DFT results

At the DFT-HSE06 level, monoclinic Li2GeTe3 (space group Cc, #9) shows a calculated band gap of 1.09 eV. At the DFT (LDA) level, Ir2Cu3Al3 (space group P3m1) (+1% biaxial strain in the (0001) plane) shows a calculated band gap of 0.00 eV. At the DFT-HSE06 level, rhombohedral Mg3CrO6 (space group R3, #146) shows a calculated band gap of 1.94 eV. At the DFT-HSE06 level, tetragonal Pb2FeMoO6 (space group I4/m, #87) (remark: doubtful) shows a calculated band gap of 0.00 eV. At the DFT-PBEsol level, monoclinic MgCdHg4P4 (space group C2/m, #12) shows a calculated band gap of 0.00 eV. According to DD-RSH-CAM, BiSeI (space group P21/m) has a calculated band gap of 1.98 eV. Experimentally, BiSeI (Pnma) has a band gap of 1.31 eV (single crystal, optical measurement). According to DFT-PBEsol, Zr2IrCo (space group R-3m) (+0.75% shear strain between [110] and [001]) has a calculated band gap of 0.00 eV. At the SOGGA level, Ga8Pb (space group I4/mmm) shows a calculated band gap of 0.00 eV. According to DFT-r2SCAN, cubic As4SiS8 (space group F-43m, #216) (at a pressure of 4.5 GPa) has a calculated band gap of 1.23 eV. At the rVV10 level, triclinic C18H10F2N2Te4 (space group P-1, #2) shows a calculated band gap of 0.00 eV. At the SCAN level, trigonal Ca3Ag2Sn2As4 (space group P-3m1, #164) ((0001) in-plane biaxial strain of +1%) shows a calculated band gap of 0.00 eV. At the DFT-HSE06 level, trigonal MnS2 (manganese disulfide) (space group P-3m1, #164) ((0001) in-plane biaxial strain of +3.6%) shows a calculated band gap of 0.00 eV. Measurements on unstrained MnS2 (Pa-3) find a band gap of 2.0 eV (approximate value quoted from Zhou et al.). According to ωB97X, Cu2BiScSe4 (space group Amm2) has a calculated band gap of 5.18 eV. At the M08-SO level, Cu4P3S4 (space group P-1) (on the lattice of Cu4P3Se4) shows a calculated band gap of 4.34 eV. According to optB86b-vdW, hexagonal Cr2MoVN4 (space group P-6m2, #187) ((0001) in-plane biaxial strain of -1.5%) has a calculated band gap of 0.00 eV. At the AM05 level, A15 Mo3Pt (space group Pm-3n) (at 10 GPa) shows a calculated band gap of 0.00 eV. Experimentally, Mo3Pt (A15, Pm-3n) at ambient pressure has a band gap of 0 eV (a metal, no gap). At the SCAN+rVV10 level, monoclinic Ca2LaInS4 (space group P2/m, #10) ((001) in-plane biaxial strain of -1.2%) shows a calculated band gap of 0.00 eV. According to WC, orthorhombic SrPbHf2O6 (space group Imm2, #44) has a calculated band gap of 3.45 eV. According to DFT-HSE06, HfZrB4 (space group P6/mmm) (-2% biaxial strain in the (10-10) plane) has a calculated band gap of 0.00 eV. At the DFT-PBEsol level, orthorhombic V11Fe (space group Immm, #71) shows a calculated band gap of 0.00 eV. At the GW (G0W0 from HSE06) level, α-nitrogen (space group Pa-3, #205) shows a calculated band gap of 14.20 eV. In the lab, N2 (Pa-3) shows an optical gap of 8.5 eV (film, 6 K, VUV absorption). According to HISS, trigonal TiWS2Se2 (space group P-3m1, #164) ((0001) in-plane biaxial strain of +1%) has a calculated band gap of 0.00 eV. At the DD-PBE0 level, cubic TlYbBr3 (space group Pm-3m, #221) (remark: 4f levels left out) shows a calculated band gap of 5.21 eV. According to DFT (LDA), trigonal SrNb2O6 (strontium metaniobate) (space group P-31m, #162) has a calculated band gap of 3.81 eV. When SrNb2O6 (P21/c) is measured, the band gap is 4.18 eV (powder, UV-vis diffuse reflectance absorption edge). According to HSE06@PBE, a freestanding sheet of InSbSiTe4 has a calculated band gap of 0.41 eV. According to DFT-HSE06, rhombohedral Cd3Hg2SSe4 (space group R3m, #160) has a calculated band gap of 0.58 eV. According to PBEsol+DMFT, hexagonal Cr5Ge3C (space group P63/mcm, #193) (-2.4% [0001] uniaxial strain) has a calculated band gap of 0.00 eV. At the DFT-HSE06 level, Ba2Nb5O9 (space group P4/mmm) (+1.5% biaxial strain in the (100) plane) shows a calculated band gap of 0.00 eV. At the DFT-HSE06 level, alpha′-gallium sesquisulfide (space group Cc, #9) shows a calculated band gap of 2.98 eV. Experiment gives it an optical gap of 3.44 eV (α, monoclinic). At the DFT-r2SCAN level, monoclinic Mn8P2Sb5As (space group Cm, #8) shows a calculated band gap of 0.00 eV. According to DFT-PBEsol, SmAsO4 (space group I41/a) has a calculated band gap of 0.00 eV. According to evGW@r2SCAN, monoclinic Ga2SSe2 (space group C2/m, #12) (in the Sc2SSe2 lattice) has a calculated band gap of 1.25 eV.